DFT-LDA gives diamond-cubic Ge a Poisson's ratio (Hill average) of 0.198, a Vickers hardness (empirical estimate) of 8.311 GPa, a longitudinal speed of sound in a polycrystal of 5.145 km/s, a transverse speed of sound in a polycrystal of 3.158 km/s and an elastic Debye temperature of 371.2 K. Measurements on it find a Poisson's ratio of 0.28, a microindentation hardness of 800 kgf/mm² (single crystal), a longitudinal speed of sound of 5.5 km/s (single crystal), a transverse speed of sound of 3.2 km/s (cubic) and a Debye temperature of 378 K (diamond cubic, calorimetric, from low-temperature heat capacity).
GGA-PBEsol predicts that cubic Mg3CdO4 (space group Pm-3m, no. 221) has a Poisson's ratio (Hill average) of 0.257, a longitudinal speed of sound in a polycrystal of 7.472 km/s, a transverse speed of sound in a polycrystal of 4.273 km/s and an elastic Debye temperature of 642.9 K.
GGA-PBEsol gives cubic BaZrO3 (initial space group: Pm-3m) a Poisson's ratio (Hill average) of 0.247, a longitudinal speed of sound in a polycrystal of 6.875 km/s, a transverse speed of sound in a polycrystal of 3.983 km/s and an elastic Debye temperature of 537.0 K. In the lab, it shows a Poisson's ratio of 0.237 (polycrystal, 96% dense, 298 K) and a Debye temperature of 544 K (from elastic constants, ultrasonic pulse echo).
GGA-PBE gives rocksalt HfC a Poisson's ratio (Hill average) of 0.191, a longitudinal speed of sound in a polycrystal of 6.316 km/s, a transverse speed of sound in a polycrystal of 3.902 km/s and an elastic Debye temperature of 554.8 K. Experimentally, it has a Poisson's ratio of 0.166 (polycrystal, 95% dense, 298 K) and a Debye temperature of 461 K (NaCl type, 298 K, diffraction, X-ray Debye-Waller factors).
GGA-PBEsol predicts that fluoroperovskite CsCaF3 has a Poisson's ratio (Hill average) of 0.269, a longitudinal speed of sound in a polycrystal of 4.702 km/s, a transverse speed of sound in a polycrystal of 2.642 km/s and an elastic Debye temperature of 332.9 K.
GGA-PBEsol predicts that cubic LiAg7 (space group Fm-3m, no. 225) has a Poisson's ratio (Hill average) of 0.340, a longitudinal speed of sound in a polycrystal of 3.953 km/s, a transverse speed of sound in a polycrystal of 1.947 km/s and an elastic Debye temperature of 256.4 K.
DFT-LDA gives Ca3AsBr3 (space group Pm-3m) a Poisson's ratio (Hill average) of 0.233, a longitudinal speed of sound in a polycrystal of 4.586 km/s, a transverse speed of sound in a polycrystal of 2.707 km/s and an elastic Debye temperature of 294.5 K.
GGA-PBEsol gives α-quartz SiO2 (space group P3221) (remark: doubtful) a Poisson's ratio (Hill average) of 0.059. In the lab, it shows a Poisson's ratio of 0.08 (quartz).
GGA-PBE predicts that cubic Sn3N4 (space group I-43d, no. 220) has a Poisson's ratio (Hill average) of 0.282 and a Vickers hardness (empirical estimate) of 5.358 GPa. Experimentally, Sn3N4 (Fd-3m) has a nanoindentation hardness of 13 GPa (polycrystal, load 0.003 N, nanoindentation).
GGA-PBE predicts that NaCl-type CdS has a Poisson's ratio (Hill average) of 0.305, a longitudinal speed of sound in a polycrystal of 4.482 km/s, a transverse speed of sound in a polycrystal of 2.375 km/s and an elastic Debye temperature of 287.2 K. In experiments on CdS (P63mc), the longitudinal speed of sound is 4.5 km/s (300 K) and the transverse speed of sound is 1.8 km/s (300 K). In experiments on CdS (hexagonal, P63mc), the Poisson's ratio is 0.38 (polycrystal, 293 K) and the Debye temperature is 215 K.
GGA-PBEsol gives cubic HfO2 (space group Fm-3m, no. 225) a Poisson's ratio (Hill average) of 0.307, a longitudinal speed of sound in a polycrystal of 6.261 km/s, a transverse speed of sound in a polycrystal of 3.304 km/s and an elastic Debye temperature of 501.6 K. In the lab, HfO2 (P21/c) shows a Debye temperature of 484 K (polycrystal, from elastic constants, from sonic-resonance elastic moduli). In the lab, HfO2 (phase not stated) shows a Poisson's ratio of 0.2.
AM05 gives rocksalt MgS a Poisson's ratio (Hill average) of 0.215, a longitudinal speed of sound in a polycrystal of 7.465 km/s, a transverse speed of sound in a polycrystal of 4.500 km/s and an elastic Debye temperature of 571.3 K.
r2SCAN meta-GGA predicts that cubic TiPdSi (space group F-43m, no. 216) has a Poisson's ratio (Hill average) of 0.322, a longitudinal speed of sound in a polycrystal of 6.323 km/s, a transverse speed of sound in a polycrystal of 3.238 km/s and an elastic Debye temperature of 423.1 K.
GGA-PBE gives cubic perovskite SrTiO3 a Poisson's ratio (Hill average) of 0.237, a longitudinal speed of sound in a polycrystal of 7.970 km/s, a transverse speed of sound in a polycrystal of 4.677 km/s and an elastic Debye temperature of 669.5 K. When it is measured, the Poisson's ratio is 0.23, the longitudinal speed of sound is 8.03 km/s (perovskite, isotropic aggregate), the transverse speed of sound is 4.77 km/s (perovskite, isotropic aggregate value) and the Debye temperature is 433 K (oxygen-deficient, n-type).
PBE+D3(BJ) predicts that zincblende AlP (space group F-43m, no. 216) has a Poisson's ratio (Hill average) of 0.274, a Vickers hardness (empirical estimate) of 7.146 GPa, a longitudinal speed of sound in a polycrystal of 7.992 km/s, a transverse speed of sound in a polycrystal of 4.461 km/s and an elastic Debye temperature of 542.6 K. In the lab, it shows a microindentation hardness of 5.5 GPa and a Debye temperature of 687 K (300 K).
GGA-PBE gives SnSiO4 (space group F-43m) a Poisson's ratio (Hill average) of 0.402, a longitudinal speed of sound in a polycrystal of 7.229 km/s, a transverse speed of sound in a polycrystal of 2.924 km/s and an elastic Debye temperature of 347.7 K.
r2SCAN meta-GGA gives cubic Hf3ZrN4 (space group Pm-3m, no. 221) a Poisson's ratio (Hill average) of 0.252, a longitudinal speed of sound in a polycrystal of 6.474 km/s, a transverse speed of sound in a polycrystal of 3.730 km/s and an elastic Debye temperature of 544.3 K.
GGA-PBEsol gives cubic CsPbCl3 (space group Pm-3m, no. 221) a Poisson's ratio (Hill average) of 0.324, a longitudinal speed of sound in a polycrystal of 3.036 km/s, a transverse speed of sound in a polycrystal of 1.548 km/s and an elastic Debye temperature of 157.1 K. Experimentally, CsPbCl3 (Pm-3m) has a Poisson's ratio of 0.373 (cubic perovskite, 323 K, Hill average of single-crystal constants, pulse ultrasonic elastic constants), a longitudinal speed of sound of 2.594 km/s (cubic perovskite, single crystal, 323 K, isotropic Hill average from single-crystal elastic constants, ultrasonic pulse), a transverse speed of sound of 1.166 km/s (cubic perovskite, 323 K, isotropic Hill average from single-crystal constants, pulse ultrasonic elastic constants) and a Debye temperature of 119 K (cubic perovskite, single crystal, 323 K, from elastic constants, isotropic Hill average from single-crystal elastic constants, ultrasonic pulse).
vdW-DF-cx predicts that cubic perovskite CsSnI3 has a Poisson's ratio (Hill average) of 0.288, a longitudinal speed of sound in a polycrystal of 2.626 km/s, a transverse speed of sound in a polycrystal of 1.433 km/s and an elastic Debye temperature of 130.8 K.
SCAN gives ZnO (space group F-43m) a Poisson's ratio (Hill average) of 0.346, a longitudinal speed of sound in a polycrystal of 6.372 km/s, a transverse speed of sound in a polycrystal of 3.094 km/s and an elastic Debye temperature of 454.4 K. Measurements on ZnO (P63mc) find a Poisson's ratio of 0.36 (polycrystal, 298 K), a longitudinal speed of sound of 5.96 km/s (Voigt-Reuss-Hill average of measured elastic constants), a transverse speed of sound of 2.86 km/s (298 K) and a Debye temperature of 415 K.
DFT-LDA predicts that L12 Ni3Si has a Poisson's ratio (Hill average) of 0.294, a longitudinal speed of sound in a polycrystal of 7.096 km/s, a transverse speed of sound in a polycrystal of 3.835 km/s and an elastic Debye temperature of 589.1 K.
r2SCAN meta-GGA gives cubic YGa3 (space group Pm-3m, no. 221) a Poisson's ratio (Hill average) of 0.259, a longitudinal speed of sound in a polycrystal of 4.457 km/s, a transverse speed of sound in a polycrystal of 2.544 km/s and an elastic Debye temperature of 314.6 K.
GGA-PBEsol predicts that cubic SnSi3Ge4 (space group P-43m, no. 215) has a Poisson's ratio (Hill average) of 0.232, a Vickers hardness (empirical estimate) of 7.176 GPa, a longitudinal speed of sound in a polycrystal of 5.532 km/s, a transverse speed of sound in a polycrystal of 3.268 km/s and an elastic Debye temperature of 378.9 K.
GGA-PBEsol gives MgCu2-type CaAl2 a Poisson's ratio (Hill average) of 0.197, a longitudinal speed of sound in a polycrystal of 6.926 km/s, a transverse speed of sound in a polycrystal of 4.254 km/s and an elastic Debye temperature of 507.2 K.